DFT results

- YGaGe (P63/mmc): PET-OMAD-S (machine-learned potential) (remark: without LO-TO splitting) maximum zone-center phonon frequency (no LO-TO splitting) 269 1/cm
- Ru2B3 (P63/mmc), shear strain of +1.12% between the [11-20] and [0001] directions: revTPSS calculated energy band gap 0.00 eV
- CaAuAs (P-6m2): r2SCAN meta-GGA softest optical mode frequency at q = 0 (negative if unstable) 31.23 1/cm
- Cu2Sb-type MnAlGe: DFT-LDA electronic DOS in a window of about ±0.2 eV centered on the Fermi energy 0.665 states/eV per atom, spin polarisation near the Fermi level -63.03 %, max. atomic spin moment ms 1.477 μ_B, MCA energy (positive for easy-axis anisotropy) 0.102 meV per atom, volumetric magnetocrystalline anisotropy Kmc (positive for easy axis, negative for easy plane) 1.165 MJ/m³, element-resolved orbital moment for the most magnetic element 0.032 μ_B; vs experiment: ordered moment 1.4 μB (powder, for Mn, neutron diffraction), magnetic anisotropy constant 0.53 MJ/m³ (tetragonal, single crystal, 298 K, K1, easy axis c, magnetization curves)
- TiNbZn4 (F-43m), biaxially strained by -1.5% in the (001) plane: r2SCAN meta-GGA electronic DOS in a window of about ±0.2 eV centered on the Fermi energy 0.986 states/eV per atom, energy relative to the unstrained structure 6.164 meV per atom, average in-plane normal stress (+ tensile, − compressive) -4.269 GPa
- MgCo2BiO6 (R3): DFT-LDA (remark: doubtful: it includes the strain energy of another functional's geometry) formation enthalpy -1.70 eV per atom
- Ag2As2S7 (C2/m), on the lattice of Ag2P2S7: DFT (PBEsol) electronic DOS in a window of about ±0.4 eV centered on the Fermi energy 0.539 states/eV per atom
- EuCuSF (P4/nmm), uniaxial [001] strain of +2%: ωB97X calculated energy band gap 7.16 eV
- As4SO7 (P-1), under an applied pressure of 6 GPa: rev-vdW-DF2 atomic volume 13.3 Å³/atom
- BaAg2Pd (Cmcm), biaxially strained by +0.8% in the (100) plane: PET-MAD-S 1.6 (machine-learned potential) energy relative to the unstrained structure 0.529 meV per atom, average in-plane normal stress (+ tensile, − compressive) 0.436 GPa
- HfZrO4 (P-4m2): DFT (PBEsol) εs 55.3; vs experiment: Hf0.5Zr0.5O2 (orthorhombic Pca2_1 (ferroelectric), Pca21): static permittivity 32 (film, 10 nm, 300 K, capacitance-electric field measurement)
- Li3SbO4 (C2/m): AM05 formation enthalpy -1.79 eV per atom
- MgZn3Hg2Te6 (C2), biaxially strained by +1.6% in the (001) plane: HSE06 hybrid DFT largest Hg–ligand distance in the first coordination shell 2.848 angstrom, lattice strain perpendicular to the (001) planes -1.927 %
- Ga2Al4P3As3 (P3m1): GAM atomic volume 22.3 Å³/atom
- NaBaZrNbO6 (F-43m): DFT-LDA (remark: doubtful: it includes the strain energy of another functional's geometry) formation enthalpy -3.22 eV per atom
- Sr2LiCuP2 (Pmm2): r2SCAN meta-GGA (remark: doubtful: the gap is so narrow that the bands may be crossed or inverted) calculated energy band gap 0.09 eV
- Y4CuAg2In (R-3m): SOGGA atomic volume 22.8 Å³/atom
- RbBeAs (P63/mmc): r2SCAN meta-GGA bulk modulus K 41 GPa
- Cs4RbAuO2Te (P4/mmm): DFT (PBEsol) atomic volume 36.8 Å³/atom
- Ta3Ni2 (I4/mmm): MACE-MPA-0 (machine-learned potential) formation enthalpy -0.20 eV per atom
- CaLaBiZrO6 (R3): SevenNet-0 (machine-learned potential) atomic volume 15.5 Å³/atom
- Pt2S3Te (P-1), at 2 GPa: OFR2 atomic volume 19.4 Å³/atom
- Cu2HfSSe2 (C2/m): r2SCAN meta-GGA atomic volume 20.2 Å³/atom
- HfRh4In2Si (P4/mmm), biaxially strained by -1% in the (001) plane: HSE06 hybrid DFT calculated energy band gap 0.00 eV
- Cs2PbZn2S4 (C2/m): DFT (PBEsol) softest optical mode frequency at q = 0 (negative if unstable) 44.12 1/cm, mean clamped-ion dielectric constant 5.829, onset energy of strong light absorption (abs. coeff. 10/μm) 2.961 eV, optical reflectivity at a wavelength of 589 nm 23.63 %, index of refraction at 589 nm 2.892, absorption index k at 589 nm 0.024
- Hf3ZrBi2P2 (P3m1): r2SCAN meta-GGA atomic volume 21.4 Å³/atom
- GaAlSe3 (Cmc21), -1% uniaxial strain along [001]: rev-vdW-DF2 atomic volume 23.5 Å³/atom
- Na6Si2O7 (P2/c): G0W0+BSE exciton binding energy (lowest direct state) 1.129 eV, refractive index at 589 nm including excitonic effects 1.586; vs experiment: Na6Si2O7 (phase not stated): refractive index 1.524 (at 589 nm, least principal value)
- Rh3Ni (P63/mmc): PET-OMat-S (machine-learned potential) atomic volume 13.4 Å³/atom
- PbTi3O7 (P21/m), uniaxial [010] strain of -3%: B1WC calculated energy band gap 3.19 eV
- CdZn5STe3Se2 (Pm), at the lattice parameters of MgZn5STe3Se2: r2SCAN meta-GGA direction-averaged hole mass mh (harmonic mean) 0.300 m_0
- Mg6Pd8SbAs (P2/m): DFT (PBEsol) atomic volume 15.8 Å³/atom